{"compound": "Au2Mg", "space_group": "Pnma, No. 62", "method": "r2SCAN+rVV10", "modulus of rigidity (G) [GPa]": 28, "Young modulus [GPa]": 78}
{"compound": "Ba2F6OTi", "space_group": "C2/m, No. 12", "system": "(31-1) face", "method": "r2SCAN+U+rVV10", "surface energy [J/m²]": 0.49}
{"compound": "MgAgBi", "space_group": "F-43m", "method": "r2SCAN+rVV10", "modulus of rigidity (G) [GPa]": 19, "Young modulus [GPa]": 51}
{"compound": "IrMgNi", "space_group": "Imma, No. 74", "system": "pair: Ir Ni", "method": "a learned potential", "energy cost of the most favorable two-atom site exchange from a machine learning interatomic potential, in cells relaxed by that potential and not by DFT [eV]": 0.08, "energy above the parent crystal of the most favorable other chemical ordering, from a machine-learning interatomic potential in cells optimized by it and not by DFT (smallest cells, or any if clearly below the parent) [meV per atom]": -17}
{"compound": "Ge2Sb2Ti5", "space_group": "Cmce, No. 64", "method": "r2SCAN, from the optical spectrum", "conduction-electron plasma energy [eV]": 1.86}
{"compound": "caesium silver bismuth chloride double perovskite", "space_group": "Fm-3m, No. 225", "method": "r2SCAN+rVV10", "conduction-band density of states effective mass [mₑ]": 0.98, "hole DOS mass [mₑ]": 1.18, "minimum CB to CB+1 separation ΔE_min around the CBM [eV]": 1.74, "lightest principal electron mass [mₑ]": 0.39, "m*_e along the heaviest axis [mₑ]": 0.39, "splitting between the spin-up and spin-down conduction band minima [eV]": 0.00}
{"compound": "AlAsSeZn", "space_group": "Pmn2_1, No. 31", "method": "G₀W₀@r2SCAN (with r2SCAN's spin-orbit coupling added)", "calculated direct bandgap E_g,dir (G0W0 with SOC) [eV]": 2.81, "calculated G0W0+SOC direct–fundamental gap difference [eV]": 0.00}
{"compound": "AlGaO4Zn", "space_group": "Imma, No. 74", "method": "r2SCAN's bands fitted to HSE06's (with spin-orbit coupling)", "band gap used in the calculation (HSE06 with spin-orbit coupling) [eV]": 5.10}
{"compound": "dialuminum trisulfide", "space_group": "R-3c, No. 167", "method": "r2SCAN+rVV10", "K_0 [GPa]": 108}
{"compound": "SbZr3", "space_group": "I-4, No. 82", "system": "(110) face", "method": "r²SCAN", "surface energy [J/m²]": 1.45}
{"compound": "beta-Si3N4", "space_group": "P63/m", "method": "r²SCAN", "mean atomic volume [A^3/atom]": 10.4, "experiment": "volume = 10.42 Å³/atom (diffraction)"}
{"compound": "BaGa2SiSe6", "space_group": "P1", "method": "r2SCAN's bands fitted to HSE06's (with spin-orbit coupling)", "band gap used in the calculation (HSE06 with spin-orbit coupling) [eV]": 3.07}
{"compound": "Hf6In2N", "space_group": "P-3m1, No. 164", "method": "r²SCAN", "mean atomic volume [A^3/atom]": 19.5}
{"compound": "BiSbTe3", "space_group": "P2/m, No. 10", "method": "strained cells' levels (r2SCAN, without spin-orbit coupling)", "deformation potential Ξ of the conduction band [eV]": 4.1}
{"compound": "BiO3Sr", "space_group": "P2_1/c, No. 14", "system": "(100) face", "method": "r²SCAN", "valence band maximum below the vacuum level [eV]": 3.99}
{"compound": "Cr2NaTe4", "space_group": "P2/m, No. 10", "method": "r2SCAN, with independent particles", "film extinction coefficient at 248 nm": 1.60, "film refractive index at 248 nm": 1.97}